| Compound | Symmetry | System | measured | Theory | Remark | Result |
|---|---|---|---|---|---|---|
| TiTaCoAl5 | P4/mmm | - | - | LDA | - | volume 14.4 Å³/atom |
| Rb₃BrI₂ | P4/mmm | - | - | LDA | - | hole mass (harmonic mean over directions) 0.818 m_e |
| AlB₅N₆ | P6̄2m | at a pressure of 1 GPa | - | GFN1-xTB (tight binding) | - | electron effective mass 1.16 m_e |
| Al₃PAs₂ | Imm2 | - | - | PBEsol | - | hole mass (harmonic mean over directions) 0.268 m_e |
| CsRbLi₄Cl₆ | C2/m | - | - | PBE | - | volume 24.5 Å³/atom |
| MoNb₅N₆ | P6̄m2 | - | - | WC | - | calculated band gap 0.00 eV |
| Cs₂LaTa₂O₈ | P4/mmm | - | - | r2SCAN | doubtful: the average over energy may be far from the value at the Fermi level itself, and can even change the other way | density of states within about 0.4 eV of the Fermi level 0.380 states/eV per atom |
| 2H delafossite copper gallium oxide | - | - | - | PBE | - | shear modulus (Hill average) 58.79 GPa; Young's modulus (Hill average) 155.9 GPa; elastic constant C11 220.8 GPa; elastic constant C12 79.44 GPa; elastic constant C13 92.52 GPa |
| Ag₂ZnGeS₄ | I4̄ | +1.5% biaxial strain in (001), no Poisson relaxation | - | LDA | - | mean distance to the nearest neighbour 2.319 Å; shortest distance from Ag to its first shell of neighbours 2.480 Å; longest distance from Ag to its first shell of neighbours 2.509 Å |
| PrVO₃ | Pm3̄m | - | PrVO3 (P21/c): ordered moment = 1.62 μB (single crystal, for Pr, 10 K, single-crystal neutron diffraction) | HSE06 | - | largest spin moment on one atom 2.131 μB |
| HfTiV₂O₈ | Cm | - | - | MACE-MPA-0 (machine-learned potential) | - | shear modulus (Hill average) 49.16 GPa; Young's modulus (Hill average) 131.7 GPa |
| WMoO₅ | Amm2 | - | - | PBE | - | longest distance from Mo to its first shell of neighbours 2.215 Å |